{"formula": "Zr2Rh3Si", "sg": "R-3m", "xc": "DFT-r2SCAN", "volume [Å³ per atom]": 15.9}
{"formula": "ThZn3Ga", "sg": "I4mm", "xc": "DFT-r2SCAN", "volume [Å³ per atom]": 18.6}
{"formula": "LaCu5Zn7", "sg": "Imm2", "xc": "DFT-r2SCAN", "volume [Å³ per atom]": 14.6}
{"formula": "Ba2YbAmO6", "sg": "C2/m", "xc": "DFT-r2SCAN", "volume [Å³ per atom]": 15.9}
{"formula": "BaPdPuO6", "sg": "P-31c", "xc": "DFT-r2SCAN", "volume [Å³ per atom]": 16.2}
{"formula": "RbHI3", "sg": "C2/m", "xc": "r²SCAN+rVV10", "volume [Å³ per atom]": 42.5}
{"formula": "Sc2Ni3Cu", "sg": "P6_3/mmc", "xc": "DFT-r2SCAN", "volume [Å³ per atom]": 13.7}
{"formula": "LaNiAu2", "sg": "Cmcm", "xc": "DFT-r2SCAN", "volume [Å³ per atom]": 19.7}
{"formula": "Ag2Al5", "sg": "C2/m", "xc": "DFT-r2SCAN", "volume [Å³ per atom]": 16.3}
{"formula": "RbAl(NH2)4", "sg": "P4/n", "measured": "volume = 10.55 Å³/atom (diffraction)", "xc": "r²SCAN+rVV10", "volume [Å³ per atom]": 9.5}
{"formula": "C19H15BrN2O", "sg": "P-1", "xc": "r²SCAN+rVV10", "volume [Å³ per atom]": 10.1}
{"formula": "Zr3PTe3", "sg": "P2_1/m", "xc": "r²SCAN+rVV10", "volume [Å³ per atom]": 25.2}
{"formula": "Ti3Pt2Ga", "sg": "P4/mmm", "xc": "DFT-r2SCAN", "volume [Å³ per atom]": 15.5}
{"formula": "PrSCl", "sg": "P2_1/c", "xc": "r²SCAN+rVV10", "volume [Å³ per atom]": 27.6}
{"formula": "Na2BiPuO6", "sg": "R3", "xc": "r²SCAN+U", "volume [Å³ per atom]": 14.3}
{"formula": "Ba2TbTaO6", "sg": "Fm-3m", "xc": "DFT-r2SCAN", "volume [Å³ per atom]": 15.3}
{"formula": "ScCoSi2", "sg": "Cmcm", "xc": "DFT-r2SCAN", "volume [Å³ per atom]": 13.7}
{"formula": "FeCo7", "sg": "Fm-3m", "xc": "DFT-r2SCAN", "volume [Å³ per atom]": 11.0}
{"formula": "MgAuZn2", "sg": "I-4m2", "xc": "DFT-r2SCAN", "volume [Å³ per atom]": 15.9}
{"formula": "TiCrRhAl", "sg": "F-43m", "xc": "DFT-r2SCAN", "volume [Å³ per atom]": 14.0}
{"formula": "ScMn6Sn4Ge2", "sg": "P6/mmm", "xc": "DFT-r2SCAN", "volume [Å³ per atom]": 17.3}
{"formula": "B2 TbZn", "measured": "volume = 22.58 Å³/atom (diffraction)", "xc": "DFT-r2SCAN", "volume [Å³ per atom]": 22.6}
{"formula": "CrZrTiO6", "sg": "P42nm", "xc": "r²SCAN+U", "volume [Å³ per atom]": 10.9}
{"formula": "Y3NTe3", "sg": "Pnma", "xc": "r²SCAN+rVV10", "volume [Å³ per atom]": 27.4}
{"formula": "C10H8F3NO", "sg": "P-1", "measured": "volume = 10.44 Å³/atom (273 K, diffraction)", "xc": "r²SCAN+rVV10", "volume [Å³ per atom]": 9.3}
{"formula": "Ti2Pd9Pt", "sg": "P4/mmm", "xc": "DFT-r2SCAN", "volume [Å³ per atom]": 14.9}
{"formula": "Nb8Pd", "sg": "I4/mmm", "xc": "DFT-r2SCAN", "volume [Å³ per atom]": 17.7}
{"formula": "FeCuZn", "sg": "I4mm", "xc": "DFT-r2SCAN", "volume [Å³ per atom]": 12.3}
{"formula": "Zn(NH3)CO3", "sg": "Pna2_1", "xc": "r²SCAN+rVV10", "volume [Å³ per atom]": 10.1}
{"formula": "La2ScSb2", "sg": "P4/mbm", "xc": "r²SCAN+rVV10", "volume [Å³ per atom]": 30.0}
{"formula": "La4IrGe3", "sg": "Pmm2", "xc": "DFT-r2SCAN", "volume [Å³ per atom]": 26.3}
{"formula": "Tl2CdSiTe4", "sg": "I-42m", "xc": "r²SCAN+rVV10", "volume [Å³ per atom]": 31.5}